Simulation summary

Crystal & Symmetry & System & Functional & Remark & Average volume per atom [Å³/atom] & measured \\
\hline
trigonal scandium tantalum niobium nitride Sc2TaNbN4 & P3m1 & superlattice period 3 + 3 & HSE & - & 10.8 & - \\
Ag2CuNiIn4 & P-6m2 & 1 + 1 superlattice & HSE12 & - & 19.0 & - \\
tetragonal Nd2InTl intermetallic & P4/mmm & - & PBEsol+U & - & 31.0 & - \\
V2CoNiSi2 & P-6m2 & 1 + 1 superlattice & PET-OMat-S (machine-learned potential) & - & 11.9 & - \\
orthorhombic magnesium cadmium telluride MgCdTe2 & Pmmm & superlattice period 3 + 3 & GGA-PBEsol & - & 26.3 & - \\
monoclinic CuAgAs2S2 & P21/c & superlattice period 2 + 2 & r²SCAN & - & 21.2 & - \\
monoclinic Pd2Pb2SeS & Pc & superlattice period 2 + 2 & r²SCAN & - & 21.6 & - \\
Ce2NiZn3 & Pmm2 & - & PET-OMat-S (machine-learned potential) & - & 19.8 & - \\
orthorhombic MoFe3 intermetallic & Cmcm & - & r²SCAN & doubtful & 12.6 & - \\
KSbSTe & P21/m & - & GGA-PBEsol & - & 29.9 & - \\
tetragonal zirconium niobium nitride ZrNb2N & P4/nmm & - & r²SCAN & - & 15.4 & - \\
Sc2MnFeCoAl & P2/m & 2 + 2 superlattice & GGA-PBEsol & - & 14.2 & - \\
CdHgTe2 & P4/mmm & 3 + 3 superlattice & AM05 & - & 27.3 & - \\
orthorhombic CoNiAu2Cu2In2 & Pmmm & superlattice period 2 + 2 & GGA-PBEsol & not the ground state & 14.5 & - \\
tetragonal erbium iridium germanide ErIrGe3 & I4mm & - & r²SCAN & - & 19.1 & - \\
tetragonal LaYPt4Ga4 intermetallic & P4/nmm & superlattice period 2 + 2 & SevenNet-0 (machine-learned potential) & - & 19.3 & - \\
orthorhombic copper aluminum gallium sulfide Cu2AlGaS4 & P2221 & superlattice period 2 + 2 & BEEF-vdW & - & 19.3 & - \\
HfTaO4 & P2/m & - & r2SCAN+D3(BJ) & - & 12.7 & - \\
rhombohedral Hf2Sc2IrNi2Zn & R3m & superlattice period 4 + 4 & r²SCAN & - & 16.7 & - \\
orthorhombic Mo2BC2 & Imm2 & - & r²SCAN & - & 9.3 & - \\
tetragonal barium magnesium antimonide BaMg2Sb2 & I4/mmm & - & GGA-PBEsol & - & 29.8 & BaMg2Sb2 (P-3m1): volume 31.92 Å³/atom (diffraction) \\
rhombohedral MgZr2 intermetallic & R-3m & - & PET-MAD-S 1.6 (machine-learned potential) & - & 23.6 & - \\
NaNbO3 & P4mm & - & WC & - & 12.4 & NaNbO3 (Pbcm): volume 11.92 Å³/atom (diffraction) \\
Ca2MgBeSb2H2 & P3m1 & 1 + 1 superlattice & r²SCAN & - & 20.0 & - \\
tetragonal TiNbAl2 intermetallic & P4/mmm & superlattice period 2 + 2 & r²SCAN & - & 16.4 & - \\
hexagonal yttrium platinum germanide YPt2Ge & P63/mmc & - & r²SCAN & - & 18.6 & - \\
FeRuP2 & Imm2 & - & SevenNet-l3i5 (machine-learned potential) & doubtful: it relaxed to a cell whose proportions differ from the given one's by over 8% & 12.3 & - \\
L21 NbCo2Ga & - & - & MACE-MPA-0 (machine-learned potential) & - & 13.1 & volume 13.17 Å³/atom (diffraction) \\
rhombohedral cadmium carbodiimide (CdCN2) & R-3m & - & GGA-PBEsol & - & 13.1 & volume 13.10 Å³/atom (diffraction) \\
tetragonal MoCo2Al3 intermetallic & P4/mmm & - & GGA-PBEsol & - & 12.4 & - \\
Ba3SrCa4Sn2Si2 & Pm & 1 + 1 superlattice & r²SCAN & - & 34.9 & - \\
Cs2BaSrSb2 & Pmma & 2 + 2 superlattice & PET-OMAD-S (machine-learned potential) & - & 48.4 & - \\